First-principles data

At the DFT-HSE06 level, glaserite-type K3YV2O8 shows an average volume per atom of 16.5 Å3/atom. As measured, it has a volume of 16.37 Å³/atom (293 K, diffraction).
At the DFT-HSE06 level, LaY3Sb2Se2 (space group Pm) (-1.5% biaxial strain in the (100) plane) shows an average volume per atom of 27.4 Å3/atom.
At the BEEF-vdW level, WMnFeAl (space group F-43m) shows an average volume per atom of 12.6 Å3/atom.
According to AM05, ZrSiC2 (space group P3m1) (-1.2% biaxial strain in the (0001) plane) has an average volume per atom of 13.0 Å3/atom.
At the DFT-r2SCAN level, Pt2Ge2TeS (space group P21) (at 20 GPa) shows an average volume per atom of 17.0 Å3/atom.
According to DFT-HSE06, Ti3W2Al (space group P4/mmm) has an average volume per atom of 16.1 Å3/atom.
At the MACE-MPA-0 (machine-learned potential) level, KTlCu4Nb2S8 (space group Pm) (-2% biaxial strain in the (100) plane) shows an average volume per atom of 23.9 Å3/atom.
According to WC, In3Ga2N4As (space group R3m) has an average volume per atom of 16.3 Å3/atom.
At the HSE06+D3 level, SiSe2 (space group C2/c) shows an average volume per atom of 29.9 Å3/atom. Measurements on SiSe2 (Ibam) find a volume of 28.25 Å³/atom (diffraction).
According to PET-OMat-S (machine-learned potential), anatase-type ZrO2 (space group I41/amd) (at 12 GPa) has an average volume per atom of 13.7 Å3/atom. Measurements on ZrO2 (P21/c) at ambient pressure find a volume of 11.73 Å³/atom (298 K, diffraction).
According to DFT-r2SCAN, MoV2N (space group C2/m) has an average volume per atom of 11.8 Å3/atom.
At the DFT (LDA) level, HfTaAl2 (space group Cmmm) shows an average volume per atom of 16.8 Å3/atom.